{"compound": "ZrSe₃", "system": "atomically thin sheet", "method": "r2SCAN", "formation energy from the elements [eV/atom]": -1.22}
{"compound": "SnSiO4", "space_group": "Cmmm", "system": "(010) surface, 6.4 Å film", "method": "LDA", "ionization energy [eV]": 7.82}
{"compound": "C14 HfAl₂", "method": "r2SCAN", "unit-cell parameter a [Å]": 5.227, "lattice constant c [Å]": 8.661, "expt.": "a = 5.241, c = 8.674 Å (powder X-ray diffraction)"}
{"compound": "monoclinic Zr₅Al₂C₃", "space_group": "C2/m, no. 12", "system": "P_C (site 2 of 2), substituted fraction x = 1/9", "method": "SevenNet-0 (machine-learned potential)", "substitution energy [eV]": -0.37}
{"compound": "hexagonal AlHfN₂F(11-20) slab", "space_group": "P-6m2, no. 187", "system": "film thickness 8.3 Å", "method": "optB88-vdW", "ionization energy [eV]": 4.18}
{"compound": "cubic KI(110) slab", "space_group": "Pm-3m, no. 221", "system": "film thickness 6.1 Å", "method": "HSEsol", "calculated VBM–CBM gap [eV]": 4.05, "expt.": "bulk KI (rocksalt, Fm-3m): band gap 6.3 eV (80 K, direct, Γ15(3/2)-Γ1 interband threshold, optical absorption)"}
{"compound": "tetragonal ordered Ca₂Si₀.₅Ge₀.₅(101) slab", "space_group": "P4/mmm, no. 123", "system": "film thickness 16.4 Å", "method": "PBEsol", "⟨dNN⟩ [Å]": 3.074, "slab thickness between the outermost nuclei [Å]": 14.36, "closest atom–atom distance [Å]": 3.058}
{"compound": "tetragonal Sr₂FeO₃Cl(100) slab", "space_group": "P4/nmm, no. 129", "system": "film thickness 3.9 Å", "method": "PBEsol", "remark": "not the ground state", "⟨dNN⟩ [Å]": 2.207, "slab thickness between the outermost nuclei [Å]": 3.304, "closest atom–atom distance [Å]": 1.867}
{"compound": "orthorhombic Si₂CSn", "space_group": "Pmn2₁, no. 31", "method": "MACE-MPA-0 (machine-learned potential)", "Voigt–Reuss–Hill shear modulus [GPa]": 38.42, "modulus of elasticity (Hill average) [GPa]": 101.1, "highest phonon frequency at q = 0 for the cell used in the calculation [1/cm]": 613.5}
{"compound": "TiCr3Al2C2", "space_group": "P3m1", "method": "PBE", "mean density of states in a window of roughly ±0.4 eV centred on EF [states/eV per atom]": 0.682}
{"compound": "ordered GaSe₀.₇₅S₀.₂₅", "system": "Cd_Ga (site 4 of 4) in a sheet, substituted fraction x = 1/16", "method": "MACE-MPA-0 (machine-learned potential)", "substitution energy [eV]": 0.72}
{"compound": "hexagonal ordered Mg₀.₅Zn₀.₅O(11-20) slab", "space_group": "P-6m2, no. 187", "system": "film thickness 5.2 Å", "method": "r2SCAN", "⟨dNN⟩ [Å]": 1.962, "slab thickness between the outermost nuclei [Å]": 3.582, "closest atom–atom distance [Å]": 1.949}
{"compound": "orthorhombic Ga₂AlPAs₂", "space_group": "Imm2, no. 44", "method": "PET-MAD-S 1.6 (machine-learned potential)", "lowest zone-centre optic mode frequency (negative when imaginary) [1/cm]": 78.85}
{"compound": "orthorhombic TiNbSi₄", "space_group": "Pmma, no. 51", "method": "PW91", "remark": "doubtful: the average over energy may be far from the value at the Fermi level itself, and can even change the other way", "mean density of states in a window of roughly ±0.4 eV centred on EF [states/eV per atom]": 0.351}
{"compound": "monoclinic ordered W₀.₅Mo₀.₅STe", "space_group": "Cm, no. 8", "method": "PBE+D3(BJ)", "remark": "doubtful", "electron effective mass m* [m₀]": 0.48}
{"compound": "rhombohedral YAlO₃(11-20) slab", "space_group": "R-3c, no. 167", "system": "film thickness 8.0 Å", "method": "PET-OMat-S (machine-learned potential)", "surface energy γ [J/m2]": 1.21}